Lu4O4HF3 (space group Pm) / DFT-HSE06 / computed VBM–CBM gap 5.87 eV
TiSi4TaC6 (space group P3m1), +2.4% biaxial strain in the (10-10) plane, other dimensions held / r2SCAN+SOC / computed VBM–CBM gap 0.00 eV
ordered In0.25Ga0.25Al0.5N (space group P-42m), +2% biaxial strain in the (001) plane, other dimensions held / DFT-HSE06 / computed VBM–CBM gap 2.89 eV
PtCu (space group P4/nmm), on the lattice of PtAu / HISS+SOC / computed VBM–CBM gap 0.00 eV
TeN2 (space group Fd-3m), on the lattice of WN2 / sX-LDA / computed VBM–CBM gap 0.00 eV
ordered Ba1.5Sr0.5ZnPSb (space group Pm), on the lattice of Ba3SrZn2As2Sb2 / DFT-PBEsol / computed VBM–CBM gap 0.43 eV
InVO4 (space group Cmcm) / PBEsol+DMFT / computed VBM–CBM gap 3.70 eV
ordered Si0.5Ge0.25Sn0.25 (space group P3m1), -3% biaxial strain in the (10-10) plane / DFT-r2SCAN / computed VBM–CBM gap 0.00 eV
Sn3Te2I2 (space group C2/m) / DFT-PBEsol / computed VBM–CBM gap 0.55 eV
ZrMo2SiC4 (space group P3m1), +0.5% biaxial strain in the (10-10) plane / DFT-HSE06 / computed VBM–CBM gap 0.00 eV
Na3Ag2F4Br (space group Cm) / TASK / computed VBM–CBM gap 3.27 eV
Hg2Te2Se3S (space group Cm), +1.5% biaxial strain in the (001) plane / HSE06+D3(BJ) / computed VBM–CBM gap 0.84 eV
Sc6Ga2O (space group Fm-3m) / DFT-r2SCAN / computed VBM–CBM gap 0.00 eV
ordered Hg0.5Zn0.5Se (space group I-42d) / GW (G0W0 from r2SCAN) / computed VBM–CBM gap 0.84 eV
AlYPd2 (space group P4/mmm), on the lattice of MgYPd2 / HSEsol / computed VBM–CBM gap 0.00 eV
ZrSn2S5Se (space group P3m1), +0.8% biaxial strain in the (0001) plane / HSE06+D3(BJ) / computed VBM–CBM gap 1.40 eV
BiSb3O8 (space group C2), +2% biaxial strain in the (001) plane / B3LYP / computed VBM–CBM gap 4.03 eV
ordered In0.5Ga0.5P0.5As0.5 (space group Pmm2), -2.4% uniaxial strain along [001] / DFT-HSE06 / computed VBM–CBM gap 1.21 eV
CaScPt2Al (space group I-4m2) / DFT-HSE06 / computed VBM–CBM gap 0.00 eV
ordered Sr0.5Ba0.5TiN2 (space group P4mm) / DFT-HSE06 / computed VBM–CBM gap 1.81 eV
CNAS (Ca3Al3Si2NbO14) / DFT-r2SCAN / computed VBM–CBM gap 4.47 eV
ordered Ge3Mo0.5W0.5Co2 (space group I4/mmm) / DFT-PBEsol / computed VBM–CBM gap 0.00 eV
Ag2SiS3 (space group Cmc21) / r2SCAN+D3(BJ)-ATM / computed VBM–CBM gap 1.70 eV
M'-type LuTaO4 / B3PW91 / computed VBM–CBM gap 5.95 eV
ordered AlSCl0.5Br0.5 (space group Cm) / HSE06+D3 / computed VBM–CBM gap 4.45 eV
Ba3GeO5 (space group P-43m) / DFT-HSE06 / computed VBM–CBM gap 3.86 eV
Pb6CdSTe6 (space group R3m), +1.5% biaxial strain in the (0001) plane / TASK / computed VBM–CBM gap 1.40 eV
PdNiAuIn (space group Pmmm), -3% biaxial strain in the (001) plane / HSE03 / computed VBM–CBM gap 0.00 eV
KCl2 (space group I4/mmm) / DFT-PBEsol / computed VBM–CBM gap 2.72 eV
ferroelectric LiNbO3 (space group R3c), +2% biaxial strain in the (0001) plane / LC-ωPBE / computed VBM–CBM gap 10.47 eV [measured: unstrained LiNbO3 (R3c): band gap = 4.09 eV (UV absorption edge)]
RbTaOIBr3 (space group P1) / HSE06+D3(BJ) / computed VBM–CBM gap 2.25 eV
Li2AgIn (space group F-43m) / DFT-HSE06 / computed VBM–CBM gap 0.00 eV